Computed values

With revTPSS, we obtain for a neutral Sc monovacancy (site 1 of 2) in Sc$_2$AsPO$_8$ (I$\bar{4}$m2) (cell size N$_{atoms}$ = 36) a net μ$_{spin}$ per cell of 2.995 μB and a maximum local spin moment of 0.401 μB.
With r²SCAN, we obtain for C-site N in hexagonal tungsten carbide (P$\bar{6}$m2) (substituted fraction x = 1/18) a mean density of states in a window of roughly ±0.4 eV centred on E$_F$ of 0.108 states/eV per atom.
Calculations on a neutral W-on-Te antisite in a sheet of WSeTe (under +1.2% of biaxial strain in its plane, 36-atom cell, from the pure elements) with LDA (remark: doubtful: it includes the strain energy of another functional's geometry) yield a defect formation energy of 5.16 eV.
With PBEsol, we obtain for Sn$_2$GeSiO$_8$ (P2/m) a formation energy per atom of -1.92 eV/atom.
With PBEsol, we obtain for a zinc blende mercuric sulfide(1 1 0) slab (slab thickness = 8.4 Å) a VBM depth below vacuum of 5.54 eV. In the lab, HgS (phase not stated) shows an ionisation energy of 5.9 eV (photoelectric threshold).
Calculations on a potassium thioantimonate(0 0 1) slab (I$\bar{4}$3m) (slab thickness = 15.3 Å) with PET-OMAD-S (machine-learned potential) yield a surface energy σ of 0.23 J m⁻².
With MACE-MPA-0 (machine-learned potential), we obtain for CDP (P2$_1$/m) a formation energy per atom of -2.01 eV/atom. Experimentally, it has a formation enthalpy of -374 kcal/mol (298 K).
Calculations on a 2D slab of 3R-molybdenum diselenide (number of layers: 4) with r2SCAN+rVV10 (remark: doubtful) yield a VBM depth below vacuum of 5.12 eV.
Calculations on Co-site Fe (site 1 of 4) in Co$_2$Cu (P$\bar{3}$m1) (doped with 12.5% iron) with PBE yield a mean density of states in a window of roughly ±0.4 eV centred on E$_F$ of 0.838 states/eV per atom, a spin polarisation near the Fermi level of -54.98 %, a net μ$_{spin}$ per cell of 13.51 μB and a maximum local spin moment of 2.330 μB.
Calculations on a 2D slab of Bi$_2$Br$_3$I$_3$ (Cm) (1-layer-thick film) with PBE+D3(BJ) yield a m$_e$* of 0.44 m_e.
With RPBE, we obtain for AlIn$_5$As$_6$ (Cm) (remark: doubtful: the gap is so narrow that the bands may be crossed or inverted) a calculated direct gap E$_g$,dir of 0.094 eV.
Calculations on Ga$_2$TeSe (P3m1) with LDA yield a calculated direct gap E$_g$,dir of 0.222 eV. Measurements on GaTe0.5Se0.5 (alloy, monoclinic, C2/m) find a band gap of 1.8 eV (nanostructure, photoluminescence).